Simulation summary

Task: estimate the DFT-r2SCAN result for Cu2HgSnS4 [I-42m].
Answer: volume 21.3 Å^3/atom

Task: estimate the r2SCAN+rVV10 result for C10H24N2NiO6 [C2] (at 4 GPa).
Answer: volume 7.1 Å^3/atom
In experiments on C10H24N2NiO6 (C2) at ambient pressure, the volume is 8.98 Å³/atom (293 K, diffraction).

Task: estimate the rev-vdW-DF2 result for Mo4ReS6Te4 [R3m] (at 1 GPa).
Answer: volume 20.0 Å^3/atom

Q: What does DFT-HSE06 give for InKP₂S₇ [C2]?
A: The calculated band-gap energy is 3.20 eV.

Q: What does rev-vdW-DF2 give for Sn₃VS₃Se₅ [Pm]?
A: The formation energy is -0.46 eV/atom.

Q: What does MGGAC give for intermetallic VFeNi₄ [Cmmm] (remark: doubtful)?
A: The net magnetization is 0.02 μB/atom.

Q: What does BEEF-vdW give for Ag13In3 [Amm2]?
A: The volume is 19.5 Å^3/atom.

Task: estimate the optB88-vdW result for hcp Cd [P63/mmc] (remark: doubtful: it relaxed to a cell whose proportions differ from the given one's by over 8%).
Answer: electronic DOS in a window of about ±0.2 eV centered on the Fermi energy 0.330 states/eV per atom and mean Fermi velocity ⟨vF⟩ 11.74 10⁵ m/s

Q: What does BEEF-vdW give for NbGeO₄ [Cmmm] (-2% (001) biaxial strain)?
A: The electronic DOS in a window of about ±0.2 eV centered on the Fermi energy is 0.242 states/eV per atom, the strain-induced change in total energy is 11.33 meV/atom and the average in-plane stress (tensile positive) is -8.168 GPa.

Task: estimate the EAM (force field) result for NiCu4 [I4/mmm].
Answer: Hill shear modulus 57.44 GPa, Hill-averaged Young's modulus 150.7 GPa, elastic modulus C11 236.2 GPa, elastic modulus C12 57.19 GPa, elastic modulus C13 111.3 GPa and elastic modulus C33 168.8 GPa

Q: What does DD-RSH-CAM give for AgZrPO5 [C2/c]?
A: The calculated band-gap energy is 6.24 eV.

Q: What does DFT-PBEsol give for inverse spinel TiMg₂O₄ [Imma] (+3% (010) biaxial strain)?
A: The strain-induced change in total energy is 17.10 meV/atom and the average in-plane stress (tensile positive) is 8.485 GPa.